## cubic Au6BSn2 in Fm-3m
HSE12 results
density of states N(E) averaged over approximately EF ± 0.2 eV: 0.262 states/eV per atom

## orthorhombic LaSbS2F2 in Pmn21, biaxial ε∥ = +2.25%, (001) plane
r²SCAN results
a-axis lattice constant: 4.055 angstrom
b-axis length: 7.118 angstrom
c-axis lattice parameter: 8.405 angstrom
volumetric mass density: 4.967 g/cm³
⟨dNN⟩: 2.434 angstrom
longest center-to-vertex distance in the La coordination polyhedron: 2.393 angstrom

## tetragonal ScRhGaAl4 in P4/mmm
r²SCAN results
density of states N(E) averaged over approximately EF ± 0.2 eV: 0.262 states/eV per atom

## rhombohedral Zr2VMo in R-3m
DFT-LDA results
density of states N(E) averaged over approximately EF ± 0.4 eV: 1.559 states/eV per atom
largest local magnetic moment (spin contribution): 1.539 μB

## hexagonal VSe (vanadium monoselenide) in P63/mmc, uniaxial strain ε = -1% along [0001]
r²SCAN-L results
remark: not the ground state
volume: 18.8 Å^3/atom
measured: unstrained VSe (P63/mmc): volume 16.59 Å³/atom (diffraction)

## K2InGaH4 in Amm2
r²SCAN results
remark: doubtful: two programs disagree under PBEsol
mean clamped-ion dielectric constant: 5.418
static refractive index n(0) averaged over directions: 2.328

## Ag2Cu3Al2 in C2/m, -2% uniaxial strain along [001]
PET-MAD-S 1.6 (machine-learned potential) results
volume: 13.9 Å^3/atom

## rhombohedral KLi2Ag2NBr2 in R-3m
r²SCAN results
volume: 20.2 Å^3/atom

## cubic MgY3C in Pm-3m, uniaxial strain ε = +1% along [110]
r²SCAN results
density of states N(E) averaged over approximately EF ± 0.2 eV: 1.228 states/eV per atom
strain energy per atom: 0.743 meV per atom
uniaxial tensile stress (negative in compression): 0.991 GPa

## monoclinic RbLiCdO2 in C2/m
r²SCAN results
a-axis lattice constant: 11.49 angstrom
b-axis length: 3.614 angstrom
c-axis lattice parameter: 7.963 angstrom
volumetric mass density: 4.846 g/cm³
⟨dNN⟩: 2.208 angstrom
interaxial angle β in the conventional cell: 100.9 deg

## tetragonal CaCo2Si2 in I4/mmm
r²SCAN results
density of states N(E) averaged over approximately EF ± 0.2 eV: 0.349 states/eV per atom
polarization-averaged intraband plasma energy: 4.111 eV
Drude plasma frequency for light polarized in the basal plane: 3.677 eV
c-axis unscreened plasma energy: 4.864 eV
direction-averaged resistivity scaling figure of merit (ρ0λ): 16.43 10⁻¹⁶ Ω m²
basal-plane resistivity scaling figure of merit (ρ0λ): 19.12 10⁻¹⁶ Ω m²

## cubic AgCr4NiS8 in F-43m
PET-OMat-S (machine-learned potential) results
GH: 32.81 GPa
aggregate Young's modulus Y (VRH): 85.64 GPa
elastic constant C11: 119.9 GPa
elastic constant C12: 49.95 GPa
elastic constant C44: 31.45 GPa
ν_VRH: 0.305

## hexagonal ScLa in P-6m2
r²SCAN results
enthalpy of formation: 0.13 eV per atom

## Ca3BAsO3 in P63/mmc
r²SCAN results
remark: without LO-TO splitting
maximum zone-center phonon frequency (no LO-TO splitting): 1299 1/cm

## 1:2 ordered perovskite barium magnesium tantalate
PET-MAD-S 1.6+D3(BJ) (machine-learned potential) results
volume: 13.6 Å^3/atom
measured: volume 13.65 Å³/atom (diffraction)

## tetragonal RhNi2AgAl4 in P4/mmm
r²SCAN results
volumetric mass density: 6.845 g/cm³
⟨dNN⟩: 2.560 angstrom
a-axis lattice constant: 4.179 angstrom
c-axis lattice parameter: 6.057 angstrom
mean bond length between the Rh site and its 8 nearest neighbours: 2.539 angstrom

## trigonal Cs2LiInF6 in P-3m1
vdW-DF-cx results
volume: 18.2 Å^3/atom

## trigonal Ga4NP2Sb in P3m1, uniaxial strain ε = +2% along [1-100]
GGA-PBEsol results
calculated band gap: 0.00 eV

## gallium antimonide-I, shear strain of +1.2% between the [001] and [110] directions
rev-vdW-DF2 results
calculated band gap: 0.00 eV
measured: unstrained GaSb (sphalerite, F-43m): band gap 0.72 eV

## hexagonal Ti4SiC2Sb in P-6m2
GGA-PBEsol results
minimum optical phonon frequency ω_min at the Γ point (imaginary modes negative): 95.10 1/cm
basal-plane ρe-ph at 300 K: 14.62 μΩ cm
e-ph resistivity at 300 K (I ∥ c): 28.71 μΩ cm
electron-phonon coupling parameter: 0.362
average distance an electron travels between collisions at 300 K: 6.801 nm

## trigonal ordered Hf1.5Ti0.5BiP in P3m1
SevenNet-l3i5 (machine-learned potential) results
minimum optical phonon frequency ω_min at the Γ point (imaginary modes negative): 53.91 1/cm

## orthorhombic YBiO2Se in Cmcm
mBEEF results
enthalpy of formation: -2.15 eV per atom

## trigonal GaAl2BSb4 in P3m1
r²SCAN-L results
density of states N(E) averaged over approximately EF ± 0.2 eV: 0.035 states/eV per atom

## orthorhombic In4AlAs2Bi3 in Imm2
GGA-PBEsol results
bulk modulus K: 44 GPa

## RbKAu2SeS in Amm2, +1% biaxial strain in the (001) plane
GGA-PBEsol results
volume: 29.9 Å^3/atom

## monoclinic Y2C3N6 in C2/m
PET-OMAD-S (machine-learned potential) results
GH: 45.05 GPa
aggregate Young's modulus Y (VRH): 118.2 GPa
ν_VRH: 0.312
longitudinal wave speed cL in a polycrystal: 6.773 km s⁻¹
polycrystalline transverse sound velocity: 3.538 km s⁻¹
Debye temperature ΘD from the average sound velocity: 507.8 K

## SrMg4S2O3 in Cm
GGA-PBEsol results
mean clamped-ion dielectric constant: 4.145
static refractive index n(0) averaged over directions: 2.036

## trigonal Hf3SSe2Te3 in P3m1, biaxial ε∥ = -3%, (0001) plane
r²SCAN results
density of states N(E) averaged over approximately EF ± 0.2 eV: 0.197 states/eV per atom

## ScCoFeGe2 in I-4m2, -2.25% biaxial strain in the (001) plane
r²SCAN results
density of states N(E) averaged over approximately EF ± 0.2 eV: 0.623 states/eV per atom
strain energy per atom: 12.36 meV per atom
average in-plane stress (tensile positive): -5.873 GPa

## triclinic ordered AgMgInTe0.5Se2.5 in P1
GGA-PBEsol results
remark: without LO-TO splitting
maximum zone-center phonon frequency (no LO-TO splitting): 291 1/cm

## tetragonal NaCuHgSnSe4 in I-4, (110) biaxial strain, ε∥ = +2.4%, ε⊥ = 0
r²SCAN results
remark: doubtful: the gap is so narrow that the bands may be crossed or inverted
calculated lowest direct band-gap energy E_dir: 0.097 eV

## orthorhombic LaZr2CoIr in Cmcm
BEEF-vdW results
density of states N(E) averaged over approximately EF ± 0.2 eV: 0.795 states/eV per atom